Within DFT (r2SCAN), BaN4 in Pmmn is found to have a volume of 18.6 Å³ per atom.

MgCoCrS4 in Imma was studied in DFT (r2SCAN), where its volume equals 17.7 Å³ per atom.

Within r²SCAN0, strontium metaborate (SrB2O4) in Pccn is found to have a volume of 11.3 Å³ per atom. When SrB2O4 (Pbcn) is measured, the volume is 12.26 Å³/atom (293 K, diffraction).

Within DFT (r2SCAN), HfZr5N6 in C2/m is found to have a volume of 12.0 Å³ per atom.

Within DFT (r2SCAN), Ti6OsSi in Pm-3 is found to have a volume of 15.7 Å³ per atom.

LiBiSe2 in P41212 was studied in HSEsol, where its volume equals 23.6 Å³ per atom.

Within DFT (r2SCAN), VF2 in P42/mnm is found to have a volume of 12.4 Å³ per atom. Experimentally, it has a volume of 12.44 Å³/atom (diffraction).

Pb2BiSn2PTe4 in Cm was studied in DFT (r2SCAN), where its volume equals 32.1 Å³ per atom.

Co3Al2Ge in P-3m1 was studied in r²SCAN+rVV10, where its volume equals 11.3 Å³ per atom.

Within DFT (r2SCAN), Gd2Hf2O7 in Fd-3m is found to have a volume of 13.3 Å³ per atom.

Cs2LiPO4 in Cmc21 was studied in DFT (r2SCAN), where its volume equals 17.7 Å³ per atom.

KPrSnSe3 in P3m1 was studied in r²SCAN+rVV10, where its volume equals 30.1 Å³ per atom.

Hf2Zr2CuAu in P4/mmm was studied in DFT (r2SCAN), where its volume equals 19.8 Å³ per atom.

Within DFT (r2SCAN), Li2ScZr4Se8 in C2/m is found to have a volume of 21.2 Å³ per atom.

Y4PtGa12 in Im-3m was studied in DFT (r2SCAN), where its volume equals 18.5 Å³ per atom.

Within r²SCAN+rVV10, ScSbTe3 in Pnma is found to have a volume of 32.5 Å³ per atom.